With DFT-r2SCAN, we obtain for the (11-20) surface of B2NP in P3m1 (5.8 Å film) (remark: doubtful: it includes the strain energy of another functional's geometry) a surface energy σ of -0.5 J m-2.
With WC, we obtain for CoRu in P4/mmm a magnetization M of 0.4 μ_B/atom.
With r2SCAN+rVV10, we obtain for a 2D slab of ZrSSe in No. 160 (2-layer-thick film) (remark: doubtful) an ionization potential (IP) of 6.4 eV.
With DFT-r2SCAN, we obtain for Sc incorporated on the Hf sublattice in C14 HfAl2 in No. 194 (1/12 substitution) a unit-cell edge length a of 5.232 Å, a lattice constant c of 8.678 Å, an average distance from the dopant site to its 16 nearest neighbors of 3.125 Å and a ΔV/V (per-atom volumes) of 0.357 %.
Calculations on a (100)-oriented Ni2Au surface in No. 12 (thickness t = 6.5 Å) with MACE-MPA-0 (machine-learned potential) yield a surface energy σ of 1.0 J m-2.
With DFT-PBE, we obtain for the (11-20) surface of ZnSiN2 in R3m (9.2 Å film) (remark: doubtful: it includes the strain energy of another functional's geometry) a surface energy σ of 0.9 J m-2.
As measured, GaSe (P-6m2) has a volume of 24.14 Å³/atom (diffraction). With PET-MAD-S 1.6 (machine-learned potential), we obtain for GaSe (gallium selenide) in No. 194 an average volume per atom of 21 Å³ per atom.
As measured, Si3N4 (P31c) has an optical gap of 5.6 eV (powder, diffuse reflectance edge). With DFT-HSE06, we obtain for alpha-silicon nitride a theoretical largest eigenvalue gap in the neighborhood of the Fermi level of 6.123 eV and a theoretical occupied-unoccupied gap of 6.123 eV.
Calculations on NdLaBr4 in No. 12 with PBE+D3(BJ) yield a unit-cell edge length a of 13.00 Å, a cell length b of 3.688 Å, a lattice constant c of 7.458 Å, a mass density of 5.845 g cm⁻³, an average nearest-neighbor distance of 3.132 Å and a conventional unit cell angle β of 106.7 degrees.
Experiment gives LaAlO3 (R-3c) a static permittivity of 24 (rhombohedral perovskite, approximate value). Calculations on rhombohedral perovskite lanthanum aluminate with DFT-PBEsol yield a static εr of 27.
Calculations on HfTiSi4 in No. 22 with DFT-PBE yield a N(E) within ~0.2 eV of EF of 0.347 states/eV per atom.
With r2SCAN+rVV10, we obtain for MnNiCl2Br2 in C2/m (remark: doubtful: it includes the strain energy of another functional's geometry) a formation enthalpy of -1.3 eV per atom.